First-principles data

1. Ca₄ZnO₅ (I4/m), (110) surface, 5.3 Å thick: GGA-PBE calculated minimum vertical band gap 2.079 eV
2. Ta₂NbWAl₁₂ (Pmmm), neutral W_Ta, periodic cell with 32 atoms: GGA-PBEsol average outward breathing displacement of the defect's nearest neighbours -0.011 Å, displacement d_max of the most displaced host atom 0.028 Å
3. NaCd₃ (Fm3̄m), neutral Va_Cd (next to 8 Cd), Cd-rich limit, 32-atom supercell: GGA-PBE defect formation energy 0.88 eV
4. ScInN2 (Pmmn): PET-OMat-S+D3(BJ) (machine-learned potential) average volume per atom 12.0 Å^3/atom
5. Ti3CN2 (P-3m1), (10-10) surface, 10.5 Å film: MACE-MPA-0 (machine-learned potential) surface energy per unit area 3.18 J m⁻²
6. Sc₂VN₃ (P3̄m1): LDA bulk elastic modulus 275 GPa
7. metallic silver (R3̄m): SCC-DFTB (tight binding) electronic density of states near the Fermi level (within about 0.2 eV) 0.350 states/eV per atom, average electron speed at the Fermi level 10.95 10⁵ m/s
8. fluorite-type cobalt disilicide, Ag_Co, sublattice concentration 1/8: GGA-PBEsol electronic density of states near the Fermi level (within about 0.4 eV) 0.300 states/eV per atom
9. ZrSe2 (P21/c): r²SCAN E_form -1.47 eV/atom
10. In₂Ga₃As₄Sb (Cm), (010) surface, 8.4 Å thick: GGA-PBEsol ionisation energy 4.90 eV
11. ordered Ge₀.₅Si₁.₅C₃ (Cm): PBE+D3(BJ) electronic density of states near the Fermi level (within about 0.4 eV) 0.169 states/eV per atom
12. NiH (Fm-3m), (110) surface, 9.1 Å film: r²SCAN electron work function 4.42 eV
13. tin(IV) oxide, (010)-cut slab, approx. thickness 12 Å, Se instead of the outermost O: GGA-PBE mean nearest-neighbour distance 2.125 Å, thickness excluding van der Waals radii 12.22 Å, distance from a substituent to the closest unsubstituted atom of the slab 2.454 Å
14. γ-gallium monoselenide (R3m), Ge_Ga (site 2 of 2), sublattice concentration 1/14: SevenNet-0+D3(BJ) (machine-learned potential) substitutional energy 0.50 eV
15. ordered W₀.₅Mo₀.₅B₂ (P6̄m2), vanadium on the W site, V doping level: 25%: GGA-PBE cell parameter a 3.007 Å, c 13.93 Å, avg. dopant–NN distance (10 neighbors) 2.264 Å, ΔV_atom/V_atom -1.193 %
16. Ge7Si (P3m1), neutral F interstitial, 32-atom cell: GGA-PBEsol displacement d_max of the most displaced host atom 0.016 Å
17. MgZnSSe (P3m1), neutral Va_Zn, periodic cell with 36 atoms: HSE calculated width of the largest electronic gap close to E_F 2.619 eV, calculated HOMO-LUMO energy gap ΔE_HL 0.411 eV
18. TiReSi (P6̄2m), neutral Re_Si (6-fold site), periodic cell with 27 atoms: GGA-PBE electronic density of states near the Fermi level (within about 0.4 eV) 0.391 states/eV per atom
19. diindium pentatelluride (Cmc2₁), 2D sheet, 2 ML: PBE+D3(BJ) electron affinity 4.06 eV
20. ordered InTe₀.₅Se₀.₅, 2D sheet: GGA-PBE (remark: doubtful) ionisation energy 5.56 eV
21. CaMgC₂N₄ (C2/m): GGA-PBEsol average volume per atom 12.5 Å^3/atom
22. HfSSe (Cm), 2D sheet, 1 layer thick: r²SCAN+D3(BJ) cleaving energy 0.32 J m⁻²
23. hexagonal titanium diboride: r²SCAN cell parameter a 3.027 Å, c 3.228 Å [observed: a = 3.03, c = 3.23 Å]
24. Hf₄Zr₂CN₅ (Cm): PET-OMat-S (machine-learned potential) average volume per atom 12.0 Å^3/atom
25. BiSbTe₃ (R3m), 2D sheet, 1 layer thick: r²SCAN+D4 (remark: doubtful) ionisation energy 5.27 eV
26. hafnium(IV) oxide (P4₂/nmc): GGA-PBE average volume per atom 11.2 Å^3/atom [observed: HfO2 (P21/c): volume 11.53 Å³/atom (diffraction)]
27. 2H-carborundum: PET-OMAD-S (machine-learned potential) E_form -0.27 eV/atom [observed: SiC (3C, F-43m): formation enthalpy -62.7 kJ/mol (298 K)]
28. tungsten sulfide selenide (P3̄m1), neutral Va_S (site 2 of 2), periodic cell with 36 atoms: HSE06@PBE calculated width of the largest electronic gap close to E_F 0.800 eV, calculated HOMO-LUMO energy gap ΔE_HL 0.800 eV [observed: WSeS (P3m1): optical gap 1.84 eV (film, 1 layer, photoluminescence band centre)]
29. monoclinic indium orthotantalate, (001) surface, 5.2 Å thick: HSE06@PBE calculated minimum vertical band gap 4.512 eV
30. wurtzite boron nitride, (101̄0) surface, 4.4 Å thick: GLLB-SC calculated band gap 7.75 eV [observed: bulk BN (hexagonal, P63/mmc): band gap 5.97 eV (single crystal)]
31. lutetium orthoaluminate (R32): MACE-MPA-0 (machine-learned potential) average volume per atom 11.1 Å^3/atom
32. AuCu₃ (P6̄m2), neutral Au_Cu (next to 12 Cu), periodic cell with 36 atoms: GGA-PBE electronic density of states near the Fermi level (within about 0.4 eV) 0.301 states/eV per atom